Compound; Symmetry; System; Theory; Remark; Result; measured
FeCuI4; C2; -; r²SCAN+rVV10; -; maximum spin magnetic moment on a single atom 3.715 Bohr magnetons; -
Ge2OF4; Cc; neutral H interstitial (H_i), periodic cell with 28 atoms; DFT (r2SCAN); doubtful: the result may have an error that comes from the set-up or the analysis; maximum spin magnetic moment on a single atom 0.170 Bohr magnetons; -
Cs2LiFeCl6; Fm-3m; (110) surface, 7.1 Å film; r²SCAN+rVV10; not the ground state; maximum spin magnetic moment on a single atom 4.007 Bohr magnetons; -
orthorhombic CrEuO3(100); -; 8.1 Å thick film; hybrid DFT (HSE06); not the ground state; maximum spin magnetic moment on a single atom 6.100 Bohr magnetons; -
RbCrSe2; P-3m1; (11-20) surface, 7.6 Å film; rSCAN; -; maximum spin magnetic moment on a single atom 3.277 Bohr magnetons; -
CrTiCl6; -; freestanding sheet; HSEsol; -; maximum spin magnetic moment on a single atom 2.958 Bohr magnetons; -
NaCl-type stannous selenide; -; Sn-site Co (Co_Sn), doped with 3.7% cobalt; hybrid DFT (HSE06); -; maximum spin magnetic moment on a single atom 2.572 Bohr magnetons; -
AgNiF2(11-20); R-3m; 5.8 Å thick film; HISS; -; maximum spin magnetic moment on a single atom 1.804 Bohr magnetons; -
inverse Heusler CoFe2Ge; -; Ge-site Cd (Cd_Ge), substituted fraction x = 1/8; DFT-PBEsol; -; maximum spin magnetic moment on a single atom 2.674 Bohr magnetons; -
Ce2Br5; P21/m; -; DFT (r2SCAN); -; maximum spin magnetic moment on a single atom 1.324 Bohr magnetons; -
V3Ba2O9; P21; -; AM05; -; maximum spin magnetic moment on a single atom 0.911 Bohr magnetons; -
IrSr4O6; R-3c; -; DFT (r2SCAN); -; maximum spin magnetic moment on a single atom 0.517 Bohr magnetons; -
ULaAs2; P4/mmm; -; DFT (r2SCAN); doubtful: the run may have ended in a false, metastable or unconverged electronic or spin state; "maximum spin magnetic moment on a single atom 2.460 Bohr magnetons; alloy formation enthalpy from the Fm-3m parent compounds UAs and LaAs 54.14 meV/atom"; -
delafossite CoPdO2; -; Pd-site Ru (Ru_Pd), substituted fraction x = 1/7; TM; doubtful: differences from other cells or methods may come from unequal k-meshes, smearings or other settings; maximum spin magnetic moment on a single atom 1.163 Bohr magnetons; -
FeLi6Cl8; Fm-3m; -; PBEsol+U+SOC; -; maximum spin magnetic moment on a single atom 3.720 Bohr magnetons; -
Co3Fe2Ge; P-3m1; neutral vacancy on the Ge sublattice (V_Ge), periodic cell with 36 atoms; r²SCAN+rVV10; -; maximum spin magnetic moment on a single atom 3.079 Bohr magnetons; -
RhCoF6(11-20); R-3; 12.4 Å thick film; HISS; -; maximum spin magnetic moment on a single atom 3.380 Bohr magnetons; -
MnAgO2(100); C2/m; 10.7 Å thick film; TM; not the ground state; maximum spin magnetic moment on a single atom 3.648 Bohr magnetons; -
FeNaFr2Cl6(110); Fm-3m; 14.6 Å thick film; r²SCAN+rVV10; -; maximum spin magnetic moment on a single atom 4.066 Bohr magnetons; -
caesium manganese bromide(10-10); P63/mmc; 6.5 Å thick film; DFT (r2SCAN); not the ground state; maximum spin magnetic moment on a single atom 4.593 Bohr magnetons; -
MnInI3; -; slab cut parallel to the (110) plane, roughly 8 angstroms thick, using the ordered phase's crystallographic axes, outermost iodine atoms replaced by bromine; HSE12; doubtful: the result may have an error that comes from the set-up or the analysis; maximum spin magnetic moment on a single atom 4.482 Bohr magnetons; -
RuNaF6; C2; -; hybrid DFT (HSE06); -; maximum spin magnetic moment on a single atom 2.282 Bohr magnetons; -
thallium cobalt trichloride(10-10); P63/mmc; 11.7 Å thick film; hybrid DFT (HSE06); -; maximum spin magnetic moment on a single atom 2.689 Bohr magnetons; -
K3FeO2; P41212; -; DFT (LDA); -; maximum spin magnetic moment on a single atom 2.870 Bohr magnetons; -
Ni4ZnO5; Immm; (001) surface, 7.3 Å film; hybrid DFT (HSE06); not the ground state; maximum spin magnetic moment on a single atom 1.717 Bohr magnetons; -
GaV3O8; P1; O-site P (P_O) (site 6 of 8), substituted fraction x = 1/24; rMS-RPBEl; doubtful: the cells may differ in a second way, such as a distortion that only some of them made, so their differences needn't come from the stated change; maximum spin magnetic moment on a single atom 1.298 Bohr magnetons; -
elpasolite CrNaK2F6(110); -; 5.8 Å thick film; DFT (LDA); -; maximum spin magnetic moment on a single atom 2.683 Bohr magnetons; -
delafossite silver aluminium oxide; R-3m; Al-site Mo (Mo_Al), substituted fraction x = 1/7; DFT (r2SCAN); doubtful: two programs disagree under PBEsol; maximum spin magnetic moment on a single atom 2.424 Bohr magnetons; -
CuAgF3(001); Pnma; 8.3 Å thick film; DFT-PBEsol; -; maximum spin magnetic moment on a single atom 0.675 Bohr magnetons; -
CoRuZrSc; P4mm; -; DFT (r2SCAN); doubtful; maximum spin magnetic moment on a single atom 1.160 Bohr magnetons; -
triiron tetrasulfide; C2/m; -; hybrid DFT (HSE06); -; maximum spin magnetic moment on a single atom 1.832 Bohr magnetons; Fe3S4 (Fd-3m): ordered moment = 3 μB (for Fe, 10 K, neutron powder diffraction)
CuLi6B4O10; P1; -; BEEF-vdW; -; maximum spin magnetic moment on a single atom 0.591 Bohr magnetons; -